{"compound": "stibnite antimony(III) sulfide", "space_group": "Pnma", "measured": "electronic permittivity 7.2 (orthorhombic, in the basal plane)", "method": "r2SCAN+D3", "optical permittivity ε_opt": 11.2}
{"compound": "cubic perovskite potassium zinc trifluoride", "measured": "electronic permittivity 2.17 (single crystal, infrared reflectivity at room temperature)", "method": "PBE0", "optical permittivity ε_opt": 2.17}
{"compound": "beryllonite (NaBePO4)", "space_group": "P21/c", "method": "DFT-PBE", "optical permittivity ε_opt": 2.52}
{"compound": "plumbous oxide (PbO)", "space_group": "P4/nmm", "method": "BLYP", "remark": "it relaxed far from the starting structure", "optical permittivity ε_opt": 2.64}